KMgScN2 [P-4m2]
functional: AM05
hole mass (harmonic mean over directions): 1.637 m_e
shear modulus (Hill average): 22.74 GPa
Young's modulus (Hill average): 59.27 GPa
elastic constant C11: 125.4 GPa
elastic constant C12: 60.44 GPa

ordered GaP0.5As0.25Sb0.25 [P-42m]
functional: PBE+D3(BJ)
formation energy: -0.26 eV/atom

ordered In0.25Sc0.5Al0.25N [I-4m2]
functional: GGA-PBE
formation energy: -1.04 eV/atom

ordered Sn0.25Ge0.25Si0.5O2 [P2/m]
functional: HSE06@PBE
theoretical smallest direct gap: 4.012 eV

PbCd3Se4 [Cm], -2.4% biaxial strain in the (100) plane
functional: LDA
longest distance from Cd to its first shell of neighbours: 2.808 Å
strain normal to the (100) plane: 1.744 %

TiSnSSe3, nanosheet, +2% uniaxial strain along a shortest lattice vector, other dimensions held
functional: HSE
theoretical band gap: 0.00 eV

Zn3InAlO6 [R3m], -1% biaxial strain in the (0001) plane
functional: GGA-PBE
strain normal to the (0001) plane: 0.824 %

ordered MoSSe0.75Te0.25 [P3m1], +2.25% biaxial strain in the (0001) plane
functional: PBE+D3(BJ)
volume: 19.6 Å³/atom

In4P2AsSb [P-4m2], at 2 GPa
functional: PBE+D4
remark: without LO-TO splitting
highest zone-center phonon frequency: 317 cm-1

InGaPAs [I212121]
functional: r²SCAN
volume: 24.1 Å³/atom

ordered Nb0.5Ta0.5TiSi2 [Pmm2]
functional: WC
density of states within about 0.2 eV of the Fermi level: 0.554 states/eV per atom

PtZrSSe3, nanosheet, +0.75% biaxial strain in its plane
functional: GGA-PBEsol
remark: doubtful
electron affinity: 4.82 eV

ordered Cd0.5Zn0.5Cl2, nanosheet, +1.2% biaxial strain in its plane
functional: LDA
remark: doubtful
hole mass (harmonic mean over directions): 1.021 m_e

ordered W0.5Mo0.5N [P3m1], +3% biaxial strain in the (0001) plane, other dimensions held
functional: r²SCAN
remark: doubtful
energy relative to the unstrained cell: 46.09 meV/atom

Bi5Sb3 [R3m]
functional: r²SCAN
lattice constant a: 8.943 Å
lattice constant c: 12.12 Å
density: 8.371 g/cm³
mean distance to the nearest neighbour: 3.006 Å
shortest distance from Sb to its first shell of neighbours: 2.996 Å
longest distance from Sb to its first shell of neighbours: 3.005 Å

boron nitride [P-6m2]
functional: LDA
theoretical smallest direct gap: 4.324 eV
observed: BN (hexagonal (layered), P63/mmc): smallest direct gap = 6.42 eV (film, 300 K, photocurrent excitation spectroscopy)

MgSiAs2 [Pna21]
functional: GGA-PBE
density: 3.471 g/cm³
mean distance to the nearest neighbour: 2.434 Å
lattice constant a: 6.924 Å
lattice constant b: 8.377 Å
lattice constant c: 6.671 Å
mean distance from the As site to its 2 nearest neighbours: 2.386 Å

fluorite-type stannic oxide
functional: GGA-PBE
volume: 11.2 Å³/atom
observed: SnO2 (P42/mnm): volume = 11.92 Å³/atom (diffraction)

RbZn4As3 [P4/mmm], +1.6% uniaxial strain along [110]
functional: HSE
theoretical band gap: 0.63 eV
observed: unstrained RbZn4As3 (P4/mmm): band gap = 0.58 eV (polycrystal, Arrhenius fit of intrinsic resistivity above 595 K)

zinc-blende aluminum arsenide, +1.5% uniaxial strain along [111]
functional: GGA-PBE
theoretical band gap: 1.46 eV
observed: unstrained AlAs (zincblende, F-43m): band gap = 2.13 eV (300 K)

NiAl7 [I4/mmm], +3.6% biaxial strain in the (001) plane
functional: r²SCAN
remark: without LO-TO splitting
highest zone-center phonon frequency: 357 cm-1

chalcopyrite cadmium silicon arsenide, +4.5% biaxial strain in the (001) plane, other dimensions held
functional: GGA-PBE
energy relative to the unstrained cell: 36.80 meV/atom
mean in-plane stress, positive in tension: 4.850 GPa

ordered Ge0.5Si0.5O2 [Cmmm]
functional: r²SCAN
remark: without LO-TO splitting
highest zone-center phonon frequency: 906 cm-1

ordered HgSe0.8Te0.2 [I-4m2], +1% uniaxial strain along [001]
functional: MACE-MPA-0 (machine-learned potential)
volume: 32.3 Å³/atom